InGa2BN4 [P3m1]; DFT (PBE); volume 11.4 Å³/atom
Ti2NbN3 [Pmmn]; rev-vdW-DF2; volume 9.9 Å³/atom
V2H [C2/m]; PET-MAD-S 1.6 (machine-learned potential); volume 9.5 Å³/atom
hexagonal diamond tin [P63/mmc]; GFN1-xTB (tight binding); volume 34.5 Å³/atom [lab value: Sn (I41/amd): volume 27.06 Å³/atom (298 K, diffraction)]
GeSi2O6 [C222], +2% uniaxial strain along [010]; CHGNet 0.3.0 (machine-learned potential); volume 15.0 Å³/atom
ZnTiCl6 [R-3]; DFT-LDA; volume 20.1 Å³/atom
BAlAs2 [Pmn21]; r2SCAN meta-GGA; volume 18.0 Å³/atom
Y2NP [R-3m], +1.6% [1-100] uniaxial strain; PET-OMAD-S (machine-learned potential); volume 18.0 Å³/atom
Sn7Si9 [P3m1]; DFT (PBE); volume 26.3 Å³/atom
GeSb2Se2Te2 [Imm2], at 0.5 GPa; r2SCAN meta-GGA; volume 29.7 Å³/atom
ordered Sn1.5Si1.5Ge2C [Pmm2], +1% (100) biaxial strain; r2SCAN meta-GGA; volume 20.3 Å³/atom
Ag2Se (silver selenide) [P21/c]; DFT (PBEsol); volume 20.1 Å³/atom [lab value: Ag2Se (P212121): volume 19.80 Å³/atom (diffraction)]
FePdGeSi [P21]; PET-OMat-S (machine-learned potential); volume 13.4 Å³/atom
TiTaNbAl9 [Fmm2]; MACE-MPA-0 (machine-learned potential); volume 15.4 Å³/atom
ordered Al0.5In0.5GaO3 [R3]; DFT (PBEsol); volume 10.1 Å³/atom
HgRuP2 [R3m]; SevenNet-0 (machine-learned potential); volume 21.2 Å³/atom
Ba2PbSnO6 [P4/mmm], -1.5% [100] uniaxial strain; DFT (PBEsol); volume 14.8 Å³/atom
alpha-silicon nitride; PET-MAD-S 1.6 (machine-learned potential); volume 10.4 Å³/atom [lab value: volume 10.49 Å³/atom (diffraction)]
LuIn3 [Pm-3m]; MACE-MPA-0 (machine-learned potential); volume 24.3 Å³/atom [lab value: volume 23.59 Å³/atom (diffraction)]
LaNi2Si2 [I4/mmm]; DFT (PBE); volume 16.4 Å³/atom
ordered Mg0.5Zn0.5O [P4mm], +0.75% [001] uniaxial strain; DFT (PBEsol); volume 9.6 Å³/atom
ordered Ta0.5Nb0.5O2 [Pmmm]; r2SCAN meta-GGA; volume 11.8 Å³/atom
LuAgPF [R3m], 2 GPa; PBE+D3(BJ); volume 16.1 Å³/atom
ordered Sn0.5Ge0.5Te [P4/mmm]; MACE-MPA-0 (machine-learned potential); volume 29.9 Å³/atom